First-principles data

Compound	Symmetry	Case	Method	Remark	Result	experiment
BaNi3	No. 166	-	r2SCAN+rVV10	-	volume 18.9 Å³ per atom	-
CsLi2AsBr6	No. 148	-	LDA	-	calculated band gap 3.05 eV	-
NbW	No. 65	-	r²SCAN	-	electron-phonon coupling constant λ 0.300; electrons' mean free path at 300 K 14.22 nm	-
NiSe	R-3m	on the lattice of NiTe	r2SCAN+rVV10	without LO-TO splitting	highest zone-center phonon frequency 276 cm⁻¹	-
NiCu2	C2/m	-	HSE06	-	density of states within about 0.2 eV of the Fermi level 0.313 states/eV per atom	-
La3LuS6	P3m1	-	PBEsol	-	elastic Debye temperature 217.8 K	-
CuInS2	P3m1	-	vdW-DF2	-	formation energy -0.55 eV per atom	CuInS2 (I-42d): formation enthalpy = -222 kJ/mol (give or take 0.034, from 902 to 1,110 K, by Knudsen-cell mass spectrometry)
Pd6Cu2AuZn3	No. 65	-	AM05	-	calculated band gap 0.00 eV	-
TaIr2	Cmcm	-	PET-OMat-S (machine-learned potential)	-	bulk modulus 276 GPa	-
TaNb2W2Mo	No. 65	-	PBEsol	without LO-TO splitting	highest zone-center phonon frequency 241 cm⁻¹	-
Rb2MoCl4Br2	I4/mmm	on the lattice of Cs2MoCl4Br2	HSE06	-	net magnetic moment 0.22 μB per atom	-
NaLaAuSb	No. 216	-	PET-OMat-S (machine-learned potential)	-	formation energy -0.76 eV per atom	-